Calculated properties

At the LDA level, rhombohedral C2 Ge1 In4 (space group R3m, no. 160) shows a volume of 19.6 Å³/atom. According to PET-MAD-S 1.6 (machine-learned potential), TaMo (space group Cmmm) has a volume of 16.8 Å³/atom. According to vdW-DF2, hcp Zn (space group P63/mmc) has a volume of 15.7 Å³/atom. As measured, Zn (P63/mmc) has a volume of 15.21 Å³/atom (diffraction). According to PBE, orthorhombic Pb1 Ru1 S4 (space group Cmmm, no. 65) (under 2.5 GPa) has a volume of 21.8 Å³/atom. At the MACE-MPA-0 (machine-learned potential) level, monoclinic ordered In$_{0.5}$Ga$_{0.5}$AlO$_3$ (space group Cm, no. 8) (uniaxial strain ∥ [100]: -0.5%) shows a volume of 11.5 Å³/atom. At the PBE level, tetragonal ordered InP$_{0.5}$As$_{0.5}$ (space group P$\bar{4}$m2, no. 115) shows a volume of 28.0 Å³/atom. At the PBEsol level, defect chalcopyrite cadmium gallium telluride shows a volume of 31.4 Å³/atom. When CdGa2Te4 (I-4) is measured, the volume is 31.32 Å³/atom (diffraction). At the PBEsol level, monoclinic O7 Sc1 Si2 Y1 (space group C2, no. 5) (biaxially strained by +3.6% in the (001) plane) shows a volume of 12.5 Å³/atom. According to PBEsol, CsKH2F4 (space group I422) (+0.8% biaxial strain in the (001) plane) has a volume of 16.2 Å³/atom. According to MS2, CuPt-ordered InAlP2 (space group R3m) has a volume of 22.9 Å³/atom. According to PBEsol, rhombohedral iron palladium (space group R$\bar{3}$m, no. 166) has a volume of 13.3 Å³/atom. At the PBEsol level, trigonal Co1 Ni2 Pt2 Si4 (space group P3m1, no. 156) (uniaxial strain ∥ [0001]: +1%) shows a volume of 13.8 Å³/atom. At the Stillinger-Weber (force field) level, Zn5Se2Te3 (space group I-4m2) (+1.5% uniaxial strain along [001]) shows a volume of 26.3 Å³/atom. According to EAM (force field), monoclinic Fe7 Ni1 (space group C2/m, no. 12) (biaxially strained by -1% in the (001) plane) has a volume of 11.3 Å³/atom. At the r2SCAN level, rhombohedral Bi1 Fe2 La1 O6 (space group R3, no. 146) shows a volume of 12.4 Å³/atom. At the PBE level, orthorhombic Er3 Ge2 Ni1 (space group Pnma, no. 62) shows a volume of 21.7 Å³/atom. At the SevenNet-0 (machine-learned potential) level, TaWCo6 (space group P4/mmm) shows a volume of 11.9 Å³/atom. According to CHGNet 0.3.0 (machine-learned potential), triclinic Cd1 Nb1 O7 V1 Zn1 (space group P1, no. 1) (biaxially strained by -2% in the (001) plane) has a volume of 14.6 Å³/atom. According to PBEsol, trigonal ordered Sc$_{0.5}$In$_{0.5}$N (space group P3m1, no. 156) has a volume of 14.8 Å³/atom. At the LDA level, bcc gold shows a volume of 16.6 Å³/atom. In experiments on Au (Fm-3m), the volume is 16.88 Å³/atom (293 K, diffraction). At the EAM (force field) level, orthorhombic Fe9 Ni1 Pd1 Pt1 (space group Amm2, no. 38) (biaxially strained by -3% in the (100) plane) shows a volume of 11.9 Å³/atom. At the r2SCAN level, AuAl (space group Cmmm) shows a volume of 16.9 Å³/atom. According to CHGNet 0.3.0 (machine-learned potential), SnGe (space group F-43m) has a volume of 30.4 Å³/atom. According to PBEsol, orthorhombic Cd3 Mg4 O7 (space group Imm2, no. 44) has a volume of 13.6 Å³/atom. According to MACE-MPA-0 (machine-learned potential), tetragonal In3 Ru1 (space group P4$_2$/mnm, no. 136) has a volume of 22.8 Å³/atom. At the rev-vdW-DF2 level, hexagonal ordered ZrS$_{1.5}$Se$_{0.5}$ (space group P$\bar{6}$m2, no. 187) shows a volume of 23.0 Å³/atom. According to PET-MAD-S 1.6 (machine-learned potential), cubic Ge1 Ti1 (space group Fm$\bar{3}$m, no. 225) has a volume of 17.1 Å³/atom. According to PBE, monoclinic Be1 Te4 Zn3 (space group Cm, no. 8) (Cm atomic arrangement with 42% mixed pairs) has a volume of 27.5 Å³/atom. According to AM05, anti-ReO3 tricopper nitride (uniaxial strain ∥ [001]: -1.2%) has a volume of 13.5 Å³/atom. As measured, unstrained Cu3N (Pm-3m) has a volume of 13.87 Å³/atom (diffraction). According to AM05, cubic In2 Ni1 (space group Fm$\bar{3}$m, no. 225) has a volume of 19.2 Å³/atom. At the revPBE level, hexagonal Li2 Mg1 Sn1 Y2 (space group P$\bar{6}$m2, no. 187) shows a volume of 25.1 Å³/atom. According to PBE+D3, trigonal Al3 B3 N5 P1 (space group P3m1, no. 156) (under 2 GPa) has a volume of 9.6 Å³/atom.